DFT results

fluorite CdF2 (Fm-3m) by PET-MAD-S 1.6 (machine-learned potential) → average volume per atom 13.0 Å³/atom [lab value: volume = 13.03 Å³/atom (diffraction)]
trigonal TiTaWCo9 (P3m1) by DFT-PBEsol → average volume per atom 11.2 Å³/atom
Pb3STe2 (I4/mmm) by DFT-PBE → average volume per atom 32.8 Å³/atom
orthorhombic BaMg14Ga (Amm2), biaxial ε_∥ = +1%, (010) plane by PET-OMat-S (machine-learned potential) → average volume per atom 25.0 Å³/atom
hexagonal MnWSn (P6_3/mmc) by DFT-PBEsol → average volume per atom 16.4 Å³/atom
cubic Cs2AgInI6 (Fm-3m) by PBE+D3(BJ) → average volume per atom 41.9 Å³/atom
trigonal LiBaGaF6 (P-31c), uniaxially strained by +0.5% along [0001] by SevenNet-0+D3(BJ) (machine-learned potential) → average volume per atom 14.9 Å³/atom
HfTiN2 (P4/mmm), at 10 GPa by DFT-PBEsol → average volume per atom 10.1 Å³/atom